[r2SCAN meta-GGA] Sc3InN4 in C2/m, monoclinic: modulus of rigidity (Hill average) = 138.9 GPa, VRH Young's modulus = 339.9 GPa, VRH Poisson's ratio = 0.223, isotropic aggregate V_P = 8.508 km s⁻¹, transverse wave speed c_T in a polycrystalline solid = 5.077 km s⁻¹
[DFT-LDA] Al4PN3 in P-43m, cubic: modulus of rigidity (Hill average) = 90.16 GPa, VRH Young's modulus = 227.1 GPa, second-order elastic constant C11 = 233.1 GPa, second-order elastic constant C12 = 119.4 GPa, second-order elastic constant C44 = 122.8 GPa, VRH Poisson's ratio = 0.259
[MACE-MPA-0 (machine-learned potential)] NbAlB4 in Pmmm: modulus of rigidity (Hill average) = 136.6 GPa, VRH Young's modulus = 352.8 GPa
[PET-OMAD-S (machine-learned potential)] WMoGe2Si2 in Cm: modulus of rigidity (Hill average) = 146.9 GPa, VRH Young's modulus = 351.4 GPa, VRH Poisson's ratio = 0.196, isotropic aggregate V_P = 6.411 km s⁻¹, transverse wave speed c_T in a polycrystalline solid = 3.941 km s⁻¹, θ_D from the mean sound velocity = 536.2 K
[SevenNet-0 (machine-learned potential)] CdSiCS in P3m1, trigonal: modulus of rigidity (Hill average) = 50.47 GPa, VRH Young's modulus = 133.2 GPa, second-order elastic constant C11 = 185.5 GPa, second-order elastic constant C12 = 78.42 GPa, second-order elastic constant C13 = 78.03 GPa, second-order elastic constant C33 = 288.9 GPa
[PET-OMat-S (machine-learned potential)] Co2CuAl in P4/mmm, tetragonal: modulus of rigidity (Hill average) = 73.36 GPa, VRH Young's modulus = 191.8 GPa, VRH Poisson's ratio = 0.307
[DFT (PBE)] sphalerite (zinc sulfide): modulus of rigidity (Hill average) = 32.49 GPa, VRH Young's modulus = 84.22 GPa, second-order elastic constant C11 = 95.06 GPa, second-order elastic constant C12 = 55.78 GPa, second-order elastic constant C44 = 45.52 GPa [expt.: shear modulus = 31.2 GPa (β), Young's modulus = 74.5 GPa (Cleartran), C11 = 98.1 GPa (zinc blende), C12 = 65.1 GPa (cubic, single crystal, 193 K), C44 = 44.83 GPa (zinc blende)]
[MACE-MPA-0 (machine-learned potential)] TiPtSi2 in P4/mmm, tetragonal (remark: doubtful: the cell is unstable against strain in DFT): modulus of rigidity (Hill average) = 39.87 GPa, VRH Young's modulus = 112.2 GPa, second-order elastic constant C11 = 227.9 GPa, second-order elastic constant C12 = 195.0 GPa, second-order elastic constant C13 = 175.2 GPa, second-order elastic constant C33 = 273.4 GPa
[rigid-ion Morse (force field)] Mg2Zn3O5 in Cm: modulus of rigidity (Hill average) = 34.62 GPa, VRH Young's modulus = 95.88 GPa, VRH Poisson's ratio = 0.385, isotropic aggregate V_P = 6.371 km s⁻¹, transverse wave speed c_T in a polycrystalline solid = 2.757 km s⁻¹, θ_D from the mean sound velocity = 406.8 K
[EAM (force field)] FeCoPd in I4mm, tetragonal: modulus of rigidity (Hill average) = 44.83 GPa, VRH Young's modulus = 123.3 GPa, second-order elastic constant C11 = 257.7 GPa, second-order elastic constant C12 = 113.0 GPa, second-order elastic constant C13 = 160.5 GPa, second-order elastic constant C33 = 159.1 GPa
[SevenNet-0 (machine-learned potential)] TaOSe in Cmmm, orthorhombic: modulus of rigidity (Hill average) = 49.01 GPa, VRH Young's modulus = 132.1 GPa
[revPBE+D3(BJ)] B3P2Sb in Imm2, orthorhombic: modulus of rigidity (Hill average) = 141.6 GPa, VRH Young's modulus = 322.6 GPa, VRH Poisson's ratio = 0.139, Vickers hardness (empirical model) = 21.38 GPa, isotropic aggregate V_P = 8.561 km s⁻¹
[SevenNet-l3i5 (machine-learned potential)] In5AlAs4N2 in Pmm2, orthorhombic: modulus of rigidity (Hill average) = 21.05 GPa, VRH Young's modulus = 56.37 GPa, VRH Poisson's ratio = 0.339, Vickers hardness (empirical model) = 3.179 GPa, isotropic aggregate V_P = 3.879 km s⁻¹, transverse wave speed c_T in a polycrystalline solid = 1.915 km s⁻¹
[DFT-LDA] In2AlPSb2 in I-4m2: modulus of rigidity (Hill average) = 28.92 GPa, VRH Young's modulus = 74.10 GPa, second-order elastic constant C11 = 101.1 GPa, second-order elastic constant C12 = 25.03 GPa, second-order elastic constant C13 = 43.09 GPa
[MACE-MPA-0 (machine-learned potential)] Ti2TaCo6Al3 in Pmm2, orthorhombic: modulus of rigidity (Hill average) = 66.62 GPa, VRH Young's modulus = 177.5 GPa
[DFT (PBEsol)] zinc-blende gallium antimonide in F-43m, cubic: modulus of rigidity (Hill average) = 30.86 GPa, VRH Young's modulus = 77.17 GPa, second-order elastic constant C11 = 80.66 GPa, second-order elastic constant C12 = 37.00 GPa, second-order elastic constant C44 = 38.91 GPa, VRH Poisson's ratio = 0.251 [expt.: shear modulus = 34.2 GPa (isotropic average of measured elastic constants), Young's modulus = 76 GPa (sphalerite), C11 = 88.5 GPa (cubic, 298 K), C12 = 40.4 GPa (ZnS type, single crystal, adiabatic), C44 = 43.16 GPa (298 K, ultrasonic wave velocities), Poisson's ratio = 0.248 (isotropic average of measured elastic constants)]
[PET-OMAD-S (machine-learned potential)] In2PAs in P3m1, trigonal: modulus of rigidity (Hill average) = 26.98 GPa, VRH Young's modulus = 70.22 GPa, second-order elastic constant C11 = 96.31 GPa, second-order elastic constant C12 = 44.51 GPa, second-order elastic constant C13 = 34.01 GPa, second-order elastic constant C33 = 112.1 GPa
[MACE-MPA-0 (machine-learned potential)] Y2CO in R-3m, rhombohedral: modulus of rigidity (Hill average) = 76.08 GPa, VRH Young's modulus = 189.2 GPa, second-order elastic constant C11 = 251.9 GPa, second-order elastic constant C12 = 81.16 GPa, second-order elastic constant C13 = 58.73 GPa, second-order elastic constant C33 = 213.3 GPa
[MACE-MPA-0 (machine-learned potential)] CaMgHfGe2 in Cmmm, orthorhombic: modulus of rigidity (Hill average) = 49.60 GPa, VRH Young's modulus = 122.9 GPa
[DFT-LDA] Pb2SeTe in P4/mmm, at 1.5 GPa: modulus of rigidity (Hill average) = 33.45 GPa, VRH Young's modulus = 84.51 GPa, second-order elastic constant C11 = 103.3 GPa, second-order elastic constant C12 = 66.71 GPa, second-order elastic constant C13 = 8.36 GPa, second-order elastic constant C33 = 161.5 GPa
[r2SCAN+SOC] SrBiO2I in Cmcm, orthorhombic: modulus of rigidity (Hill average) = 22.64 GPa, VRH Young's modulus = 57.39 GPa, VRH Poisson's ratio = 0.268, isotropic aggregate V_P = 3.318 km s⁻¹, transverse wave speed c_T in a polycrystalline solid = 1.869 km s⁻¹, θ_D from the mean sound velocity = 216.6 K
[MACE-MPA-0 (machine-learned potential)] VMn2Al in P42/mmc: modulus of rigidity (Hill average) = 106.0 GPa, VRH Young's modulus = 264.1 GPa, Γ-point frequency of the computational cell's topmost phonon branch = 343.9 cm⁻¹, energy relative to the Fm-3m ordering = 32.69 meV atom⁻¹, VRH Poisson's ratio = 0.245, isotropic aggregate V_P = 7.056 km s⁻¹
[MACE-MPA-0 (machine-learned potential)] In2GaAlS6 in P-6m2, hexagonal: modulus of rigidity (Hill average) = 30.59 GPa, VRH Young's modulus = 81.64 GPa, second-order elastic constant C11 = 119.6 GPa, second-order elastic constant C12 = 80.51 GPa, second-order elastic constant C13 = 47.06 GPa, second-order elastic constant C33 = 149.8 GPa
[PET-OMAD-S (machine-learned potential)] W2VGe2Si4 in C2/m, monoclinic: modulus of rigidity (Hill average) = 148.3 GPa, VRH Young's modulus = 353.9 GPa, VRH Poisson's ratio = 0.193, isotropic aggregate V_P = 6.522 km s⁻¹, transverse wave speed c_T in a polycrystalline solid = 4.024 km s⁻¹, θ_D from the mean sound velocity = 553.4 K
[PET-MAD-S 1.6 (machine-learned potential)] InAlPAs in Pmm2, orthorhombic, with the lattice vectors of InAlPSb: modulus of rigidity (Hill average) = 33.53 GPa, VRH Young's modulus = 79.53 GPa, VRH Poisson's ratio = 0.186, isotropic aggregate V_P = 4.798 km s⁻¹, transverse wave speed c_T in a polycrystalline solid = 2.980 km s⁻¹, θ_D from the mean sound velocity = 325.1 K
[GFN1-xTB (tight binding)] Ge2Si in C2/m, monoclinic: modulus of rigidity (Hill average) = 37.37 GPa, VRH Young's modulus = 95.96 GPa, VRH Poisson's ratio = 0.284, Vickers hardness (empirical model) = 5.643 GPa, isotropic aggregate V_P = 5.509 km s⁻¹
[SevenNet-0 (machine-learned potential)] HfTaO4 in P4/mmm: modulus of rigidity (Hill average) = 85.64 GPa, VRH Young's modulus = 231.1 GPa, second-order elastic constant C11 = 366.6 GPa, second-order elastic constant C12 = 261.6 GPa, second-order elastic constant C13 = 146.8 GPa, second-order elastic constant C33 = 458.6 GPa
[MACE-MPA-0 (machine-learned potential)] KMgHBr2 in Pmmm: modulus of rigidity (Hill average) = 17.59 GPa, VRH Young's modulus = 43.42 GPa, VRH Poisson's ratio = 0.234, isotropic aggregate V_P = 4.034 km s⁻¹, transverse wave speed c_T in a polycrystalline solid = 2.377 km s⁻¹, θ_D from the mean sound velocity = 272.2 K
[MACE-MPA-0+D3(BJ) (machine-learned potential)] rutile hafnium oxide: modulus of rigidity (Hill average) = 103.6 GPa, VRH Young's modulus = 268.3 GPa, total energy relative to the CaF₂-type structure = -17.21 meV atom⁻¹, VRH Poisson's ratio = 0.295 [expt.: HfO2 (P21/c): shear modulus = 109.2 GPa (powder, sonic resonance at room temperature); HfO2 (monoclinic, P21/c): Young's modulus = 240 GPa (298 K); HfO2 (phase not stated): Poisson's ratio = 0.2]
[PET-OMAD-S+D3(BJ) (machine-learned potential)] BiInSe2Te in R3m, rhombohedral: modulus of rigidity (Hill average) = 27.77 GPa, VRH Young's modulus = 71.04 GPa, second-order elastic constant C11 = 99.36 GPa, second-order elastic constant C12 = 39.26 GPa, second-order elastic constant C13 = 33.76 GPa, second-order elastic constant C33 = 75.25 GPa
[PET-MAD-S 1.6 (machine-learned potential)] In2GaAs3 in Imm2, orthorhombic: modulus of rigidity (Hill average) = 29.83 GPa, VRH Young's modulus = 76.22 GPa, VRH Poisson's ratio = 0.278, Vickers hardness (empirical model) = 4.504 GPa, isotropic aggregate V_P = 4.204 km s⁻¹, transverse wave speed c_T in a polycrystalline solid = 2.333 km s⁻¹
[DFT (PBE)] AgScS2 in R3m, rhombohedral: modulus of rigidity (Hill average) = 23.58 GPa, VRH Young's modulus = 63.37 GPa, second-order elastic constant C11 = 100.2 GPa, second-order elastic constant C12 = 39.70 GPa, second-order elastic constant C13 = 48.54 GPa